crystal, space group, case, theory, result, observed
KAuTe2, No. 127, -, HSE06 hybrid DFT, calculated minimum direct energy gap 1.652 eV; hole effective mass (harmonic mean over directions) 0.856 mₑ, -
ZrMgSi, No. 187, -, HISS, calculated band-gap energy 0.00 eV, -
HfPb2SiO8, I-4m2, -, r2SCAN meta-GGA, E_f -1.99 eV atom⁻¹, -
CoIrNi4Cu2, No. 139, -, r2SCAN meta-GGA, atomic volume 11.3 Å^3/atom, -
Ta2AlCo5, No. 21, -1.2% axial strain in the [100] direction, DFT (PBEsol), density of states within about 0.2 eV of the Fermi energy 0.918 states/eV per atom; electron spin polarization in an energy window around EF -30.79 %; maximum atom-resolved spin moment 0.775 μ_B; strain energy 1.649 meV per atom; σ_uniaxial (tensile > 0) -3.588 GPa, -
LiZrPtGa, No. 216, -, r2SCAN meta-GGA, mean κ_lat (T = 300 K) 9.236 W/m·K; Tr(κL)/3 at room temperature with zero isotopic mass variance 9.534 W/m·K, -
Sn2Ge3C, No. 156, -, HSE06 hybrid DFT, atomic volume 22.3 Å^3/atom, -
NbPt2Al3, No. 123, -, TM, atomic volume 15.0 Å^3/atom, -
Sn2ZrSe6, R-3, -1.2% biaxial strain in the (0001) plane, rVV10, atomic volume 26.8 Å^3/atom, -
InAlO3, R3m, -, r2SCAN meta-GGA, E_f -2.58 eV atom⁻¹, -
TiS2, P21/c, -, r2SCAN meta-GGA, atomic volume 17.9 Å^3/atom, TiS2 (C2/m): volume = 39.12 Å³/atom (diffraction)
SrAg2AlGe, No. 5, -, AM05, density of states within about 0.4 eV of the Fermi energy 0.377 states/eV per atom, -
NiBi2, No. 12, at a pressure of 1.5 GPa, r2SCAN meta-GGA, atomic volume 23.4 Å^3/atom, -
ZnIn2SnN4, No. 82, -, DFT (PBEsol), G_VRH 58.59 GPa; Young's modulus (Voigt–Reuss–Hill average) 154.4 GPa; elastic constant C11 185.1 GPa; elastic constant C12 122.1 GPa; elastic constant C13 119.5 GPa; elastic constant C33 181.0 GPa, -
Hf4Al2CB, No. 164, -, PET-MAD-S 1.6 (machine-learned potential), E_f -0.60 eV atom⁻¹, -
LaFeCo2, No. 166, -, vdW-DF-cx, magnetization M 0.76 μB per atom, -
In2Al4P3Sb3, No. 156, -3% (11-20) biaxial strain, MACE-MPA-0 (machine-learned potential), atomic volume 25.8 Å^3/atom, -
CsHSe, No. 40, -, DFT (PBEsol), hole effective mass (harmonic mean over directions) 1.044 mₑ; G_VRH 4.92 GPa; Young's modulus (Voigt–Reuss–Hill average) 12.78 GPa; Poisson's ratio (Hill) 0.300; longitudinal sound speed in the polycrystalline material 2.139 km s⁻¹, -
HfCoNiSi3, No. 160, +0.5% (0001) biaxial strain, HSE06 hybrid DFT, atomic volume 14.4 Å^3/atom, -
Ba2HfO4, No. 139, in the unit cell of Ba2GeO4, DFT (PBEsol), min. optical phonon freq. at Γ (imag. as negative) 110.4 cm⁻¹; ⟨ε∞⟩ 4.610; direction-averaged n(0) 2.147; refractive index difference ne − no 0.043, -
NaIrSe2, No. 160, in the unit cell of NaIrS2, HSE06 hybrid DFT, calculated minimum direct energy gap 1.752 eV, -
RhSn2, No. 140, "(001) in-plane biaxial strain of +2%, no out-of-plane cell relaxation", r2SCAN+D3(BJ), density of states within about 0.2 eV of the Fermi energy 0.379 states/eV per atom; strain energy 14.06 meV per atom; mean in-plane stress σ∥ (positive = tensile) 5.571 GPa, -
Sr3ZnN2O, P4/mmm, -, DFT-LDA, atomic volume 17.5 Å^3/atom, -
Na2LiRhH6, No. 225, -, r2SCAN meta-GGA, atomic volume 9.3 Å^3/atom, -